DFT results

Formula	Space group	expt.	Functional	Remark	Volume [Å³ per atom]
YMn3Al2Ga2O12	C2/m	-	PBEsol	not the ground state	9.5
Ta2Mo	P-3m1	-	PBEsol	-	16.7
Hf2CrSi2	P4/mbm	-	PBEsol	-	15.7
In2BiSe	Fddd	-	PET-OMat-S (machine-learned potential)	-	28.9
NiBi2F8	C2/m	-	r2SCAN+rVV10	not the ground state	12.6
MoRu3Ge4	R3	-	PET-OMAD-S (machine-learned potential)	-	14.3
ordered ScP0.5Sb0.5	P4/mmm	-	r2SCAN	-	22.2
LiTlHgTe2	C2/m	-	HSE06	-	32.0
Fe2Pd8Sb	C2/m	-	PET-OMat-S (machine-learned potential)	-	15.4
AsO2	Pnma	volume = 13.63 Å³/atom (diffraction)	HSE06+D3	-	14.0
MgCoCuO3	Pmn21	-	PET-OMat-S (machine-learned potential)	-	10.1
Rb3K2CuAsP	R3m	-	r2SCAN+D4+SOC	-	31.4
UAsS	P4/nmm	volume = 20.18 Å³/atom (diffraction)	r2SCAN	-	21.3
NbSnS2Se2	P-1	-	r2SCAN+D3(BJ)	-	23.5
Zr2S	P-3m1	-	r2SCAN	-	20.3
Zr4AsS5	C2/m	-	r2SCAN	-	21.7